[GGA-PBEsol] CuScF4 (P-43m), at 4 GPa: volume per atom = 14.7 Å³ per atom
[LDA] orthorhombic Ta₃N₅, applied [001]–[010] shear of +2.25%: hole effective mass mh* harmonically averaged over directions = 0.538 m_0
[LDA] CaGe2P2 (R-3m), +0.8% biaxial strain in the (0001) plane: mean density of states in a window of roughly ±0.2 eV centred on EF = 0.089 states/eV per atom
[GGA-PBEsol] Al₅Ni₂RhRu₂ (R3̄m): volume per atom = 12.6 Å³ per atom
[HSE] InGeSb (R3m): volume per atom = 28.3 Å³ per atom
[PET-OMat-S (machine-learned potential)] SnNi₈Gd₂Ge (Immm): isotropic shear modulus μ (Hill approximation) = 56.71 GPa, VRH Young's modulus = 148.6 GPa, Poisson's ratio (Voigt–Reuss–Hill average) = 0.311, polycrystalline longitudinal sound velocity = 4.764 km/s, transverse wave speed cT in a polycrystalline solid = 2.497 km/s, ΘD (elastic) = 338.4 K
[HSE12s] C₂H₁₂Ga₂N₂ (P2₁/c): theoretical min. direct gap = 6.142 eV
[r2SCAN+rVV10] TiMo2TaSe8 (P-6m2): ρ_calc = 6.758 g/cc, mean nearest-neighbour distance = 2.556 angstrom, a-axis length = 3.390 angstrom, c-axis lattice parameter = 25.98 angstrom, average Se-site bond length (3 nearest neighbors) = 2.556 angstrom
[r²SCAN] NiRh₄ (R3̄m): volume per atom = 13.2 Å³ per atom
[M06] Ta₂O₅ (P1̄), at the lattice parameters of V₂O₅: theoretical min. direct gap = 5.593 eV; vs expt.: unstrained Ta2O5 (Amm2): band gap = 4.0 eV (powder, diffuse reflectance)
[HSE] SnHgSTe (P2/m): theoretical band gap = 0.00 eV
[r²SCAN] Sr2SnRuO6 (C2/m): magnetization M = 0.20 μB/atom
[HISS] SnFe₃ (P6₃/mmc), uniaxial [11̄00] strain of +0.5%: mean density of states in a window of roughly ±0.2 eV centred on EF = 0.265 states/eV per atom, spin polarisation of the electronic states near the Fermi level = -16.73 %
[PBEsol+U] TiScCaBaO₆ (F4̄3m): mean density of states in a window of roughly ±0.2 eV centred on EF = 0.590 states/eV per atom
[GGA-PBEsol] CuPdPtMn (F4̄3m) (remark: not the ground state): elastic constant C12 = 178.6 GPa, elastic constant C44 = 119.6 GPa, largest local magnetic moment (spin contribution) = 3.748 μB, Poisson's ratio (Voigt–Reuss–Hill average) = 0.373
[rVV10] C₅₀H₆₀N₄S₂ (P1̄), pressurized to 2 GPa (remark: doubtful: the cell isn't fully relaxed): volume per atom = 8.1 Å³ per atom; vs expt.: C50H60N4S2 (P-1) at ambient pressure: volume = 9.71 Å³/atom (293 K, diffraction)
[HSE] Ba2RuZnN (P4/mmm): elastic constant C33 = 283.7 GPa, elastic constant C44 = 20.74 GPa, Poisson's ratio (Voigt–Reuss–Hill average) = 0.276, polycrystalline longitudinal sound velocity = 4.077 km/s, transverse wave speed cT in a polycrystalline solid = 2.267 km/s, ΘD (elastic) = 256.6 K
[GGA-PBEsol] Al₅FeTi₄ (P4/mmm): ρ_calc = 4.253 g/cc, mean nearest-neighbour distance = 2.698 angstrom, a-axis length = 2.817 angstrom, c-axis lattice parameter = 18.81 angstrom, avg. 1NN shell distance (Ti site) = 2.890 angstrom
[r²SCAN] antifluorite Mg₂Ge: bulk elastic modulus = 57 GPa; vs expt.: bulk modulus = 54.6 GPa (single crystal, from measured single-crystal elastic constants)
[r²SCAN] Al₇NP₃As₃ (R3m): ρ_calc = 3.096 g/cc, mean nearest-neighbour distance = 2.291 angstrom, a-axis length = 3.834 angstrom, c-axis lattice parameter = 65.80 angstrom, avg. 1NN shell distance (Al site) = 2.345 angstrom
[r²SCAN] In₂CuAgSe₄ (I4̄2m): theoretical band gap = 0.00 eV; vs expt.: In2CuAgSe4 (alloy, I-42d): band gap = 1.14 eV (film, optical absorption)
[N12] Zn₄Cd₂Sc₈MgCa (P2/m): mean density of states in a window of roughly ±0.4 eV centred on EF = 1.065 states/eV per atom
[r2SCAN+D3(BJ)] phenanthrene (C₁₄H₁₀), pressurized to 4 GPa (remark: without LO-TO splitting): ω_max(Γ) = 3261 cm-1; vs expt.: C14H10 (P21) at ambient pressure: highest zone-centre phonon = 3088 cm⁻¹ (295 K, Raman scattering)
[GGA-PBEsol] AlZrSc5Sn (Amm2): formation energy from the elements = -0.37 eV atom⁻¹